ordered Sn₀.₂₅Si₀.₇₅ (R3m) (+3% uniaxial strain along [0001]) was studied in GFN1-xTB (tight binding) (remark: without LO-TO splitting), where its highest zone-center phonon frequency equals 431 cm⁻¹. HfTeO₄ (Cmmm) was studied in r2SCAN (remark: doubtful: it includes the strain energy of another functional's geometry), where its formation energy equals -2.23 eV per atom. PVS₂Se₂ (P3m1) was studied in PBE+D3(BJ), where its density of states within about 0.2 eV of the Fermi level equals 0.379 states/eV per atom, its spin polarisation near the Fermi level equals -11.99 % and its largest spin moment on one atom equals 0.673 μB. Within LDA, HfSSe (P3̄m1) (remark: without LO-TO splitting) is found to have a highest zone-center phonon frequency of 321 cm⁻¹. In2GeHfO7 (Cm) (-3% biaxial strain in the (001) plane) was studied in PBEsol (remark: doubtful), where its hole mass (harmonic mean over directions) equals 3.295 m_e. An atomically thin sheet of ScGe₂SbSe₅ was studied in PBE (remark: doubtful), where its ionization potential equals 4.94 eV. When GaAl2N3 (alloy, P63mc) is measured, the band gap is 4.87 eV (film, optical transmittance and reflectance). Within LDA, GaAl₂N₃ (P3m1) (P3m1 order with 33% unlike pairs) is found to have a theoretical band gap of 3.15 eV. CaBaTi2O6 (P4mm) was studied in PBEsol, where its density equals 5.072 g/cm³, its mean distance to the nearest neighbour equals 2.058 Å, its lattice constant a equals 3.907 Å and its mean distance from the Ba site to its 8 nearest neighbours equals 2.776 Å. Measurements on SnSb (Fm-3m) find a volume of 28.79 Å³/atom (diffraction). Within PBE, SnSb (tin antimonide) (P6̄m2) is found to have a volume of 27.6 Å³ per atom. rhombohedral Sb (R-3m) was studied in PBE (remark: doubtful), where its density of states within about 0.4 eV of the Fermi level equals 0.190 states/eV per atom. Li₂PbPAs (P4mm) was studied in PBE+D3(BJ), where its density of states within about 0.2 eV of the Fermi level equals 0.396 states/eV per atom. ScInN2 (C2/m) (-1.5% biaxial strain in the (001) plane) was studied in PBEsol, where its longest distance from Sc to its first shell of neighbours equals 2.299 Å and its strain normal to the (001) plane equals 1.234 %. HfMo (P6̄m2) was studied in LAK (remark: doubtful: it includes the strain energy of another functional's geometry), where its formation energy equals 0.44 eV per atom. AlInGa₂Sb₄ (Pm) (-1.6% biaxial strain in the (001) plane) was studied in PBE, where its lattice constant a equals 6.213 Å and its lattice constant b equals 4.398 Å. Within PBEsol, ZrS2 (Pca21) is found to have a volume of 19.4 Å³ per atom. AlNbO₄ (aluminum niobate) (P4̄m2) was studied in PBEsol, where its formation energy equals -2.77 eV per atom. Within LDA, an atomically thin sheet of BN (boron nitride) (+0.75% biaxial strain in its plane) is found to have an electron affinity of 1.79 eV. Within LDA, ordered In₀.₇₅Ga₀.₂₅Se (I4̄2m) is found to have a volume of 24.8 Å³ per atom. Within PBEsol, HfTiVN₃ (I4mm) (-1.2% biaxial strain in the (001) plane) is found to have a volume of 9.7 Å³ per atom. Sc₆AlN₇ (C2/m) was studied in LDA (remark: doubtful: it includes the strain energy of another functional's geometry), where its formation energy equals -2.44 eV per atom. LaYSe₃ (P3m1) (on the lattice of LaYS3) was studied in PBEsol, where its mean distance to the nearest neighbour equals 2.790 Å and its mean distance from the Se site to its first shell of neighbours equals 3.087 Å. In the lab, NaNbO3 (Pbcm) shows an optical gap of 3.5 eV (at an unstated temperature, by electron energy-loss spectroscopy, on a polycrystal). NaNbO3 (Amm2) (-3% uniaxial strain along [010]) was studied in HSE06@PBE, where its theoretical band gap equals 3.91 eV. Within GW (G0W0@PBE), Li₄PCl (R3̄m) is found to have a theoretical smallest direct gap of 1.880 eV. Measurements on Mg3As2 (Pn-3m) find a volume of 22.70 Å³/atom (diffraction). Within revPBE, β-magnesium arsenide (P3̄m1) is found to have a volume of 22.2 Å³ per atom. ordered InP₀.₅As₀.₅ (F4̄3m) was studied in PBEsol, where its volume equals 26.6 Å³ per atom. Within PBE, a sheet of As2STe2 (remark: doubtful) is found to have an ionization potential of 5.91 eV. Within r2SCAN, orthorhombic lanthanum tantalate is found to have a mean electron effective mass of 1.51 electron masses. Within vdW-DF, B₂NP (P6̄m2) (at 1.5 GPa) is found to have a mean electron effective mass of 0.16 electron masses. Fe2Ge (P63/mmc) was studied in LDA, where its density of states within about 0.2 eV of the Fermi level equals 1.036 states/eV per atom, its spin polarisation near the Fermi level equals -43.37 % and its largest spin moment on one atom equals 2.099 μB. Within PBEsol, GaSb (gallium antimonide) (+0.75% biaxial strain in the (110) plane) is found to have an energy relative to the unstrained cell of 1.060 meV/atom and a mean in-plane stress, positive in tension of 0.778 GPa. Within LDA, AlBP2 (P-3m1) is found to have a density of states within about 0.2 eV of the Fermi level of 0.299 states/eV per atom. AgAlSSe (R3m) was studied in r2SCAN, where its formation energy equals -0.67 eV per atom.